DFT results

Formula; Symmetry; System; expt.; Method; Ionization potential (IP) [eV]
INSr2; #166; (11-20) slab, 7.9 Å thick; -; PBEsol; 2.90
3R-WS2; R3m; sheet, 1 layer; WS2 (R3m): ionisation energy = 5.74 eV (film, 1 layer); PBE0; 6.37
AsIMg2; #156; (11-20) slab, 4.1 Å thick; -; SCAN; 5.23
GeSi; #15; (010) slab, hydrogen-terminated film, 11.8 Å thick; -; r2SCAN; 4.62
zircon-type BNbO4; -; (110) slab, 4.4 Å thick; -; PBEsol; 7.85
Al2H8Mg; #164; 2D slab, 2 ML; -; PBE+D3(BJ); 7.76
tetragonal HfO2; -; (100) slab, 3.6 Å thick; -; PBE; 6.23
AlN; -; 2D slab; -; HSE06@PBE; 6.22
AlGaP2; #156; (11-20) slab, 11.5 Å thick; -; PBEsol; 5.57
Hg2S5Zn3; -; slab cut parallel to the (11-20) plane, ≈8-Å-thick layer with the outermost S substituted by Se, indices in the ordered crystal's lattice basis; -; LDA; 5.83
HgSSeZn; #156; (11-20) slab, 8.1 Å thick; -; PBEsol; 5.80
S8Sn3Zr; #12; 2D slab, layer count 1; -; revTPSS; 6.69